C2ONSF (Pca21): theory against experiment

Volume
- calculated, r2SCAN+rVV10: 15.48 Å³/atom
- calculated, r2SCAN+D4: 16.01 Å³/atom
- lab: 16.83 Å³/atom (diffraction)